Benchmark for patronite VS4

Density: lab: 2.83 g/cm³ (patronite, calculated from X-ray cell); 2.8 g/cm³ (monoclinic); 2.81 g/cm³ (patronite, measured specific gravity) | calculated: DFT-r2SCAN 2.62 g/cm³; r²SCAN+rVV10 2.83 g/cm³; r²SCAN+D3(BJ) 2.884 g/cm³; r²SCAN+D4 2.79 g/cm³
Volume: lab: 20.99 Å³/atom (diffraction) | calculated: r²SCAN+D3(BJ) 20.58 Å³/atom; DFT (LDA) 18.87 Å³/atom; DFT-r2SCAN 22.67 Å³/atom; r²SCAN+rVV10 21.02 Å³/atom; rev-vdW-DF2 20.45 Å³/atom; rVV10 21.05 Å³/atom; r²SCAN+D4 21.29 Å³/atom
Band gap: lab: 1.0 eV (approximate) | calculated: DSH 1.70 eV; r²SCAN+rVV10 1.37 eV; r²SCAN+D3(BJ) 1.03 eV; r²SCAN+D4 1.41 eV; DFT-HSE06 2.47 eV; rVV10 0.83 eV; evGW@r²SCAN 1.88 eV; DFT (LDA) 0.46 eV; HSE06+D3(BJ) 1.55 eV; TM 0.93 eV; DFT-r2SCAN 1.04 eV; GW (G0W0@HSE06) 1.98 eV; rev-vdW-DF2 0.81 eV